Calculated properties

Li2AgPb in F-43m, #216 by r²SCAN → electronic density of states near the Fermi level (within about 0.2 eV) 0.262 states/eV per atom, average electron speed at the Fermi level 10.40 10⁵ m/s, shear modulus (VRH average) 19.63 GPa, polycrystalline Young's modulus (Hill) 51.49 GPa, elastic stiffness c11 54.20 GPa, elastic stiffness c12 41.16 GPa
Mg3Sn3S5Se in P3m1 by PET-OMAD-S (machine-learned potential) → atomic volume 21.0 A^3/atom
MnCoIr in Imma, #74 by r²SCAN (remark: not the ground state; doubtful: it includes the strain energy of another functional's geometry) → formation energy per atom -0.06 eV/atom
LaFeS3 in R3m, #160, at 6 GPa by GGA-PBE → net magnetic moment μ 0.00 μ_B/atom
ordered Hg0.5Zn0.5S in R3m, #160, under biaxial strain of -2.4% in the (11-20) plane by GGA-PBEsol → strain-induced change in total energy 8.719 meV/atom, average in-plane stress (tensile positive) -2.516 GPa
α-NaOH in Cmcm, started as Cmcm by GGA-PBEsol → formation energy per atom -1.37 eV/atom; vs expt.: formation enthalpy -425 kJ/mol (rhombic, 298 K)
In3AlGaAs5 in Cm, #8, under uniaxial strain of -0.5% in the [010] direction by PET-MAD-S 1.6 (machine-learned potential) → atomic volume 26.0 A^3/atom
InScO3 in P3m1, #156, under biaxial strain of -1.2% in the (11-20) plane by HSE → calculated smallest direct gap 3.702 eV
VPtSi in F-43m, #216 by PET-OMat-S (machine-learned potential) → shear modulus (VRH average) 32.88 GPa, polycrystalline Young's modulus (Hill) 92.61 GPa, elastic stiffness c11 188.8 GPa, elastic stiffness c12 158.3 GPa, elastic stiffness c44 54.68 GPa, Poisson's ratio from the Hill-averaged bulk and shear moduli 0.408
ScInS2Te in Imm2 by GGA-PBEsol (remark: doubtful) → harmonic mean of the directional hole effective masses 3.277 m_e
NaAu2 in Fd-3m by PET-MAD-S 1.6 (machine-learned potential) → atomic volume 20.3 A^3/atom; vs expt.: volume 20.16 Å³/atom (diffraction)
Ga5AlAs5Bi in P3m1, #156 by GGA-PBEsol → formation energy per atom -0.22 eV/atom